Computed values

With DFT-PBEsol, we obtain for In5PAs4 (I-4, no. 82) (remark: without LO-TO splitting) a highest zone-center phonon of 304 cm-1. Calculations on anatase-type ZrO2 (I41/amd) (at 12 GPa) with DFT (r2SCAN) yield a volume of 13.6 Å³/atom. Experimentally, ZrO2 (P21/c) at ambient pressure has a volume of 11.72 Å³/atom (diffraction). With OFR2, we obtain for YHOSe (P2_1/m, no. 11) ((001) biaxial strain, ε = -3%) a volume of 15.8 Å³/atom. Calculations on blue gold (AuIn2) with DFT (r2SCAN) yield a volume of 23.8 Å³/atom. In experiments on it, the volume is 22.91 Å³/atom (diffraction). With DFT-PBEsol, we obtain for TiHfAu (P-3m1, no. 164) (remark: doubtful) a resistivity at 300 K of 100.3 μΩ cm. With HSE06+BSE, we obtain for CaAg2Se2 (I4/mmm, no. 139) (in the unit cell of SrAg2Se2) a median energy of the optical transitions of 3.393 eV. Calculations on KCaBN2 (I-4m2, no. 119) with EV93 yield a mean electronic relative permittivity of 2.930 and a long-wavelength refractive index (mean over directions) of 1.712. With N12-SX, we obtain for MgLaCuZn (F-43m, no. 216) (in the unit cell of MgScCuZn) a density of states within about 0.2 eV of the Fermi level of 0.248 states/eV per atom and a mean Fermi velocity of 6.367 10⁵ m/s. Calculations on HfH2S2 (C2/m, no. 12) with GW (G0W0@PBEsol) yield a theoretical band gap of 2.46 eV. Calculations on CaSn2O5 (Cmcm, no. 63) with DFT-PBEsol yield a volume of 14.3 Å³/atom. With SCAN+rVV10, we obtain for CaMn2Sn2 (I4/mmm, no. 139) a formation energy of -0.37 eV/atom. Calculations on Heusler MnCo2Sn (ε_[110] = -3%, uniaxial) with DFT (r2SCAN) yield a density of states within about 0.2 eV of the Fermi level of 0.409 states/eV per atom, a mean Fermi velocity of 5.014 10⁵ m/s, a spin polarisation near the Fermi level of 24.82 %, a largest spin moment on one atom of 3.434 μB, an energy relative to the unstrained cell of 9.103 meV/atom and a uniaxial stress, positive in tension of -7.371 GPa. Experimentally, unstrained MnCo2Sn (L2_1, Fm-3m) has an ordered moment of 4 μB (for Mn).